Cd16PdTe15 (I-43m) by DFT-r2SCAN → volume per atom 34.8 Å^3/atom
triclinic Ge1 S14 Sc2 Zr5 (P$\bar{1}$, #2) by DFT-r2SCAN → formation energy per atom -1.72 eV atom⁻¹
monoclinic Ni3 Sn4 (C2/m, #12), (001) surface by the study of adsorption in HSE06+D4 (starting from r²SCAN's structures) → E$_{ads}$(H) from HSE06+D4 -0.27 eV
calcite-type indium borate by DFT-HSE06 → theoretical bandgap 4.79 eV [expt.: band gap = 5.4 eV (powder)]
trigonal Zn$_2$As$_2$O$_7$ (zinc pyroarsenate) (P$\bar{3}$, #147) by r²SCAN+rVV10 → incompressibility 125 GPa
trigonal Ba3 Li4 P4 Sr1 (P$\bar{3}$m1, #164), (11$\bar{2}$8) surface by DFT-r2SCAN → E$_{surf}$ 0.72 J/m²
InSiSe3 (P-31m) by the study of doping limits (r²SCAN+rVV10, against HSE06's band edges) → n-type Fermi-level pinning position below the conduction band edge -0.45 eV
cubic Ir7 Ni1 (Fm$\bar{3}$m, #225) by DFT-r2SCAN → shear elastic modulus 207 GPa, Young's modulus 519 GPa
triclinic Be8 Bi1 Ge8 P15 (P1, #1) by r²SCANh → theoretical bandgap 1.33 eV
NaCu2Ta4O12 (Immm), species: O2, start: crystal by DFT-r2SCAN → mass of O$_2$ liberated in step 1 per unit mass of starting material 2.3 %
MoPt (Pmma), (011) surface by DFT-r2SCAN → E$_{surf}$ 2.61 J/m²
rhombohedral Al2 O6 Pr1 Sm1 (R32, #155), (11$\bar{2}$0) surface by DFT-r2SCAN → E$_{surf}$ 1.63 J/m²
keithconnite (Pd$_{20}$Te$_7$), interstitial hydrogen (H$_{\mathrm{i}}$) by DFT-r2SCAN → H binding energy (one added atom) -0.22 eV, relaxation volume Ω$_{rel}$ of an interstitial hydrogen atom 5.9 Å^3, net cell magnetic moment change ΔM for one added H atom 0.00 μ_B
monoclinic Cs4 Cu1 O3 Rb1 (C2/m, #12) by DFT-r2SCAN → formation energy per atom -1.09 eV atom⁻¹
tetragonal Cs1 O16 V7 (P$\bar{4}$, #81) by DFT-r2SCAN → shear elastic modulus 17 GPa, Young's modulus 43 GPa
tetragonal Lu6 N20 Zr13 (I4/m, #87) by DFT-r2SCAN → shear elastic modulus 160 GPa, Young's modulus 389 GPa
kesterite CZTSe (I$\bar{4}$, #82) by DFT-HSE06 → formation energy per atom -0.53 eV atom⁻¹ [expt.: formation enthalpy = -391.91 kJ/mol (298 K, calorimetry from elements)]
orthorhombic Al2 In1 N3 (Cmc2$_1$, #36) by G0W0 with the Wannier-Mott model (from r²SCAN) (remark: with the binding by the Wannier-Mott model) → theoretical optical band gap (G0W0-BSE) 3.81 eV, G0W0-BSE energy of the first direct exciton 3.81 eV
Ca3AlO (Pm-3m) by DFT-r2SCAN (remark: the magnetic order is undecided) → maximum atomic magnetic moment μ$_{max}$ 0.20 μ_B, J$_s$ 0.05 T, magnitude of the spin polarization at the Fermi level 1 %
orthorhombic B7 C1 Mn2 Y2 (Pmc2$_1$, #26), (010) surface by DFT-r2SCAN → workfunction 4.10 eV
orthorhombic Mg1 O2 Zn1 (Pmc2$_1$, #26), (120) surface by DFT-r2SCAN → E$_{surf}$ 1.32 J/m²
orthorhombic Cd1 O5 Zn4 (Pna2$_1$, #33) by DFT-HSE06 → theoretical smallest direct band-gap energy E$_g$,dir 2.09 eV, theoretical density 5.94 g/cm^3, energy above the convex hull of competing phases 15 meV atom⁻¹
rhombohedral Ge3 Mg4 Mn1 O12 (R$\bar{3}$, #148) by r²SCAN+U → incompressibility 186 GPa
rhombohedral Cr1 N18 O6 Zr15 (R3, #146), neutral vacant nitrogen site (Va$_{\mathrm{N}}$) by DFT-r2SCAN → vacancy-induced change in total magnetic moment 3 μ_B
orthorhombic Se2 Si3 Te1 Zr3 (Pmmn, #59) by r²SCAN+rVV10 → weighted surface energy of the Wulff shape 0.61 J/m², surface area fraction of the dominant form on the equilibrium crystal shape 71 %, flatness of the crystal's equilibrium form 5.17, degree of elongation of the equilibrium particle shape 1.06, equilibrium morphology sphericity 0.60, 5 nm particle formation energy -0.963 eV atom⁻¹
monoclinic O20 Sc7 W3 (P2, #3), spin-restricted by r²SCAN+U → formation energy per atom -3.18 eV atom⁻¹
TiTaS4 (Cc) by rev-vdW-DF2 → volume per atom 19.6 Å^3/atom
Mg8SbP3N12 (Cm), (010) surface by DD-RSH-CAM, as a correction to r²SCAN+rVV10 (remark: a learned potential puts a cut that couldn't be used 0.27 J/m² lower) → E$_{vac}$ − E$_{VBM}$ (DD-RSH-CAM, lowest-energy surface) 5.15 eV, DD-RSH-CAM electron affinity 0.32 eV
triclinic Ca7 Cu16 Li1 O32 (P1, #1) by r²SCAN+U → formation energy per atom -1.38 eV atom⁻¹
Bi3InS6 (R3m), interstitial H by a hydrogen-like model (on r²SCAN+rVV10's band mass) (remark: a hydrogen-like estimate) → DD-RSH-CAM energy separation between the deepest defect level and the nearer of the VBM and CBM 0.00 eV, E$_C$ − E$_D$ of interstitial hydrogen (DD-RSH-CAM) 0.00 eV
monoclinic As4 Ir1 Pd1 (P2$_1$/c, #14) by r²SCAN+rVV10 → magnetization M 0.00 μB/atom
tetragonal Cs2 I4 Pd1 (P4/mmm, #123), (102) surface by r²SCAN+rVV10 (remark: may be polar) → E$_{surf}$ 0.23 J/m²